Calculated properties

When YAlO3 (P63/mmc) is measured, the volume is 12.34 Å³/atom (diffraction). With r2SCAN meta-GGA, we obtain for YAlO3 [Pnma] an atomic volume of 10.2 Å³/atom.